Formula  Symmetry  Theory  Remark  Volume [Å³/atom]  measured
rock-salt YTe  Fm-3m  DFT-PBEsol  -  28.1  volume 28.30 Å³/atom (diffraction)
La-Rh-Sn compound LaRhSn3  I4mm, no. 107  DFT-r2SCAN  -  25.1  -
Ru-Zn-Cd compound RuZnCd5  Immm, no. 71  DFT-PBEsol  -  19.2  -
hafnium tantalum niobium oxide Hf9Ta2NbO3  P-3m1, no. 164  DFT-PBEsol  -  17.0  -
titanium indium bismuth arsenide Ti15In6BiAs2  Fmmm, no. 69  PET-OMAD-S (machine-learned potential)  -  17.3  -
barium copper germanide BaCu2Ge  C2/m, no. 12  SevenNet-l3i5 (machine-learned potential)  -  22.4  -
Mg6Ni2Ag  C2/m  DFT-r2SCAN  -  17.1  -
indium gallium sulfide In3GaS4  Cm, no. 8  MACE-MPA-0+D3(BJ) (machine-learned potential)  -  25.9  -
zirconium molybdenum aluminum nitride Zr3MoAl2N2  P3m1, no. 156  DFT-r2SCAN  -  15.5  -
yttrium indium nitride Y3InN  Pm-3m, no. 221  PET-MAD-S 1.6 (machine-learned potential)  -  22.5  -
Mg-Zr-Au compound Mg3ZrAu2  Pmc21, no. 26  PET-OMAD-S (machine-learned potential)  doubtful: it relaxed to a cell whose proportions differ from the given one's by over 8%  19.2  -
Cd5S2Se3  Imm2  DFT-PBEsol  -  26.8  -